Simulation summary

Formula	Space group	System	Functional	Remark	Result	expt.
tetragonal MgZn2O3	I-4m2, tetragonal	-	PBE+U	-	directional harmonic mean hole mass ⟨1/m_h*⟩⁻¹ 0.717 mₑ	-
ScAlN2	P4/mmm	+3.6% uniaxial strain along [110], other dimensions held	DFT (PBEsol)	-	directional harmonic mean hole mass ⟨1/m_h*⟩⁻¹ 0.290 mₑ; elastic strain energy 14.48 meV/atom; uniaxial stress (tension positive) 12.35 GPa	-
cristobalite-type BAsO4	I-4	-	MS2	doubtful	directional harmonic mean hole mass ⟨1/m_h*⟩⁻¹ 2.180 mₑ	-
trigonal ScInAlN3	P3m1, trigonal	-	LDA (VWN)	-	directional harmonic mean hole mass ⟨1/m_h*⟩⁻¹ 0.706 mₑ	-
β-SiC	-	shear strain of +1.8% between the [001] and [110] directions	DFT (PBEsol)	-	directional harmonic mean hole mass ⟨1/m_h*⟩⁻¹ 0.512 mₑ; elastic strain energy 2.550 meV/atom; shear stress component 4.387 GPa	unstrained SiC (3C, F-43m): hole mass = 0.45 m_e
zinc blende AlP	-	+0.5% isotropic strain within the (001) plane	r2SCAN meta-GGA	-	directional harmonic mean hole mass ⟨1/m_h*⟩⁻¹ 0.365 mₑ; elastic strain energy 0.433 meV/atom; ⟨σ_∥⟩ (tension positive) 0.688 GPa	-
NaCl-type BaSe	-	at p = 6 GPa	GLLB-SC	-	directional harmonic mean hole mass ⟨1/m_h*⟩⁻¹ 0.478 mₑ	-
trigonal B2NP	P3m1, trigonal	(0001) plane strained biaxially by +1.5%, remaining dimensions unchanged	r2SCAN meta-GGA	-	directional harmonic mean hole mass ⟨1/m_h*⟩⁻¹ 0.314 mₑ	-
zinc blende BAs	-	-1.2% isotropic strain within the (111) plane	PBE+D2	-	directional harmonic mean hole mass ⟨1/m_h*⟩⁻¹ 0.235 mₑ; elastic strain energy 4.622 meV/atom; ⟨σ_∥⟩ (tension positive) -4.541 GPa	-
cubic K3NaI4	Pm-3m, cubic	-	DFT (PBEsol)	-	directional harmonic mean hole mass ⟨1/m_h*⟩⁻¹ 0.907 mₑ; Voigt–Reuss–Hill shear modulus 6.66 GPa; VRH Young's modulus 17.16 GPa; highest Γ-point phonon frequency of the simulation cell 122.7 cm⁻¹; alloy formation enthalpy from the Fm-3m parent compounds NaI and KI 19.57 meV/atom; ν_H 0.288	-
tetragonal Al3P2Sb	I-4m2, tetragonal	+1.6% isotropic strain within the (001) plane	DFT (PBEsol)	-	directional harmonic mean hole mass ⟨1/m_h*⟩⁻¹ 0.269 mₑ; elastic strain energy 3.742 meV/atom; ⟨σ_∥⟩ (tension positive) 1.620 GPa	-
2H-SnS2	P-3m1, trigonal	+0.5% isotropic strain within the (0001) plane	PBEsol+D3(BJ)	-	directional harmonic mean hole mass ⟨1/m_h*⟩⁻¹ 0.417 mₑ	-
AlH3	R-3c	-	revPBE+D3(BJ)	-	directional harmonic mean hole mass ⟨1/m_h*⟩⁻¹ 1.061 mₑ	-
rhombohedral KYTe2	R-3m, rhombohedral	-	DFT (PBEsol)	-	directional harmonic mean hole mass ⟨1/m_h*⟩⁻¹ 0.314 mₑ; Voigt–Reuss–Hill shear modulus 18.56 GPa; VRH Young's modulus 46.27 GPa; single-crystal elastic constant C11 59.35 GPa; single-crystal elastic constant C12 16.12 GPa	-
tetragonal GaYN2	P-4m2, tetragonal	-	LAK	-	directional harmonic mean hole mass ⟨1/m_h*⟩⁻¹ 1.504 mₑ; Voigt–Reuss–Hill shear modulus 38.30 GPa; VRH Young's modulus 104.9 GPa; single-crystal elastic constant C11 216.1 GPa; single-crystal elastic constant C12 56.77 GPa	-
dolomite CaMgC2O6	R-3	at 6 GPa	DFT (PBEsol)	doubtful	directional harmonic mean hole mass ⟨1/m_h*⟩⁻¹ 3.698 mₑ	-
zinc-blende CdSe	F-43m	-1% biaxial strain in the (001) plane	GLLB-SC	-	directional harmonic mean hole mass ⟨1/m_h*⟩⁻¹ 0.233 mₑ	unstrained CdSe (P63mc): hole mass = 0.6 m_e
antifluorite Na2S	Fm-3m	at 8 GPa	DFT (PBE)	doubtful	directional harmonic mean hole mass ⟨1/m_h*⟩⁻¹ 0.993 mₑ	-
zinc blende InP	-	uniaxial strain ε = -1.5% along [001]	DFT (PBEsol)	-	directional harmonic mean hole mass ⟨1/m_h*⟩⁻¹ 0.107 mₑ; elastic strain energy 1.006 meV/atom; uniaxial stress (tension positive) -0.823 GPa	unstrained InP (sphalerite, F-43m): hole mass = 0.4 m_e
trigonal HfSiC2	P3m1, trigonal	-	rSCAN	-	directional harmonic mean hole mass ⟨1/m_h*⟩⁻¹ 1.044 mₑ; Voigt–Reuss–Hill shear modulus 70.31 GPa; VRH Young's modulus 186.0 GPa; single-crystal elastic constant C11 298.3 GPa; single-crystal elastic constant C12 100.6 GPa	-
Na2Te	Fm-3m	-	DFT (PBEsol)	-	directional harmonic mean hole mass ⟨1/m_h*⟩⁻¹ 0.618 mₑ; Voigt–Reuss–Hill shear modulus 11.32 GPa; VRH Young's modulus 28.60 GPa; single-crystal elastic constant C11 34.20 GPa; single-crystal elastic constant C12 13.09 GPa	-
KO3Cl phase II	R3m	-	DFT-LDA	-	directional harmonic mean hole mass ⟨1/m_h*⟩⁻¹ 2.405 mₑ	-
tetragonal Bi2O2Se	I4/mmm, tetragonal	+1.5% isotropic strain within the (001) plane	PBE+D4	-	directional harmonic mean hole mass ⟨1/m_h*⟩⁻¹ 0.475 mₑ; elastic strain energy 5.070 meV/atom; ⟨σ_∥⟩ (tension positive) 2.847 GPa	unstrained Bi2O2Se (I4/mmm): hole mass = 0.3 m_e (single crystal, transverse, ARPES)
tetragonal TiSnS4	I-4, tetragonal	in the unit cell of ZrSnS4	AM05	-	directional harmonic mean hole mass ⟨1/m_h*⟩⁻¹ 1.199 mₑ	-